{"compound": "orthorhombic VSe", "space_group": "Cmcm", "method": "PBEsol", "computed band gap [eV]": 0.23}
{"compound": "trigonal IrGe₄", "space_group": "P3₁21", "system": "-3% biaxial strain in the (0001) plane", "method": "N12", "computed band gap [eV]": 0.00}
{"compound": "hexagonal Ba₃RhC₃N₃", "space_group": "P6₃/m", "system": "-0.8% uniaxial strain along [11-20]", "method": "HSE06", "computed band gap [eV]": 1.00}
{"compound": "monoclinic HgGeZn₂Te₄", "space_group": "C2/m", "system": "on the lattice of HgSnZn2Te4", "method": "HSE06", "computed band gap [eV]": 0.00}
{"compound": "orthorhombic RbKC₂O₂", "space_group": "Cmcm", "system": "+1.5% uniaxial strain along [010]", "method": "HSE06", "computed band gap [eV]": 3.37}
{"compound": "monoclinic CoNiAlSi₂", "space_group": "P2₁/m", "method": "EV93", "computed band gap [eV]": 0.00}
{"compound": "trigonal MgMnF₆", "space_group": "P312", "method": "DD-RSH-CAM", "computed band gap [eV]": 8.41}
{"compound": "tetragonal UAuAs₂", "space_group": "P4/nmm", "method": "PBEsol+SOC", "remark": "doubtful", "computed band gap [eV]": 0.00}
{"compound": "Y2CS", "space_group": "R-3m", "method": "PBEsol", "computed band gap [eV]": 0.00}
{"compound": "tetragonal V₂Pt₃", "space_group": "I4/mmm", "method": "r²SCAN", "computed band gap [eV]": 0.00}
{"compound": "Cr2PdSe6", "space_group": "P-31m", "system": "at 2 GPa", "method": "HSE06", "computed band gap [eV]": 0.00}
{"compound": "Y3LuS4Te2", "space_group": "P1", "system": "C2 order", "method": "r²SCANh", "computed band gap [eV]": 2.70}
{"compound": "Ga7AlAs2Sb6", "space_group": "Pm", "method": "r²SCAN", "remark": "doubtful: the gap is so narrow that the bands may be crossed or inverted", "computed band gap [eV]": 0.08}
{"compound": "36H-SiC", "space_group": "P3m1", "system": "+1.5% uniaxial strain along [0001]", "expt.": "unstrained SiC (8-layer polytype, P63mc): band gap 2.8 eV (optical)", "method": "HSE06", "computed band gap [eV]": 2.67}
{"compound": "Ag4Al", "space_group": "R-3m", "method": "PBEsol", "computed band gap [eV]": 0.00}
{"compound": "rhombohedral La₂Rh", "space_group": "R-3m", "method": "vdW-DF-C09", "computed band gap [eV]": 0.00}